First-principles data

Task: estimate the AM05 result for AgMgCsS$_{2}$ in Cmme ((010) in-plane biaxial strain of +1.5%).
Answer: computed band gap 2.56 eV

Task: estimate the DFT-HSE06 result for GeO2 in Ama2.
Answer: computed band gap 5.68 eV
In the lab, GeO2 (rutile, P42/mnm) shows a band gap of 4.68 eV (10 K, optical absorption).

Task: estimate the DFT-HSE06 result for NiSe$_{6}$I$_{2}$ in P$\bar{1}$.
Answer: computed band gap 1.57 eV

Q: What does DFT-PBEsol give for GaAlY$_{6}$Se$_{4}$ in C2/m ((001) in-plane biaxial strain of +0.5%)?
A: The computed band gap is 0.00 eV.

Task: estimate the M11-L result for AcBr2I in Cmcm (+3% uniaxial strain along [010], other dimensions held).
Answer: computed band gap 3.19 eV

Q: What does GW (G0W0 from HSE06) give for Cs2KRbAg2P2 in Pm?
A: The computed band gap is 2.13 eV.

Q: What does DFT-r2SCAN give for LaAuS2 in Pnnm?
A: The computed band gap is 1.94 eV.

Q: What does GW (G0W0 from HSE06) give for Ga2O3 in R-3 (on the lattice of Al2O3)?
A: The computed band gap is 7.02 eV.
Experimentally, unstrained Ga2O3 (monoclinic, C2/m) has a band gap of 4.9 eV.